Computed values

Formula & Symmetry & System & Theory & Remark & E_form [eV/atom] & experiment \\
\hline
ordered PdGe0.125Si0.875 & Pm & - & GGA-PBEsol & - & -0.61 & - \\
NbW3Te8 & Pm & - & PET-MAD-S 1.6 (machine-learned potential) & doubtful: it includes the strain energy of another functional's geometry & -0.18 & - \\
PtNiAl2 & Pmn21 & - & GGA-PBE & - & -0.76 & - \\
Sr2N & R-3m & - & GGA-PBEsol & - & -0.63 & - \\
SrYTiB2O7 & R3 & - & GGA-PBE & doubtful: it includes the strain energy of another functional's geometry & -2.78 & - \\
orthorhombic PtSi & - & - & LDA & doubtful: it includes the strain energy of another functional's geometry & -0.71 & formation enthalpy -120 kJ/mol (298.15 K) \\
ordered Sn0.75Ge0.25TeSe & - & two-dimensional (2D) nanosheet & LDA & - & -0.06 & - \\
HfTi2VO8 & P-1 & - & GGA-PBEsol & - & -2.99 & - \\
HfZrSO3 & Amm2 & - & GGA-PBE & - & -2.85 & - \\
Li4GeS4 & Cmcm & - & vdW-DF & - & -1.21 & - \\
In2Ga3N2As3 & Imm2 & - & LDA & doubtful: it includes the strain energy of another functional's geometry & -0.14 & - \\
IrCoSi2 & P2_1 & - & GGA-PBE & - & -0.56 & - \\
Fe5Co2Ni3 & P2/m & - & GGA-PBEsol & - & 0.00 & - \\
CaPbTi2O6 & Pmm2 & - & MACE-MPA-0 (machine-learned potential) & doubtful: it relaxed to a cell whose proportions differ from the given one's by over 8% & -2.88 & - \\
Cu3In2GaS3Se3 & P31m & - & PW91 & doubtful: it includes the strain energy of another functional's geometry & -0.41 & - \\
ordered Sn0.25Si0.25Ge0.5 & R3m & - & PET-MAD-S 1.6 (machine-learned potential) & - & 0.08 & - \\